When the (110) face of La2AuZn (P4/mmm) (10.7-Å-thick slab) is calculated with DFT-PBE, the DOS within ~0.2 eV of EF is 0.997 states/eV per atom.
We ran DFT-HSE06 on a (010) film of V2O5 (about 12 Å thick) and found that its theoretical band-gap energy is 2.60 eV.
When Al2O3 (R-3c) is measured, the band gap is 8.7 eV (hR10, ceramic, >99% purity). We ran HSEsol on α-Al2O3 (R-3c) and found that its theoretical band-gap energy is 7.63 eV.
We ran DFT (LDA) on the (100) face of Cd3Hg2Se5 (I-4m2) (4.3-Å-thick slab) and found that its electron affinity χ is 4.12 eV.
We ran PBE+D3(BJ) on Zr2Br3Cl5 (P1) (remark: doubtful) and found that its me* is 3.14 m_e.
When a two-dimensional (2D) nanosheet of TaSnSe4 (P2/m) (2-layer stack) is calculated with DFT (LDA), the work function is 5.60 eV.
We ran r2SCAN+D3(BJ) on NbWS4 (Cm) and found that its DOS within ~0.2 eV of EF is 0.408 states/eV per atom.
Experimentally, Fe (Im-3m) has an ordered moment of 2.2 μB (for Fe, neutron scattering). When α-iron is calculated with DFT-PBEsol, the DOS within ~0.2 eV of EF is 0.951 states/eV per atom, the ⟨vF⟩ is 4.146 10⁵ m/s, the spin polarisation of the electronic states near the Fermi level is 44.88 % and the highest spin moment of any atom is 2.101 μB.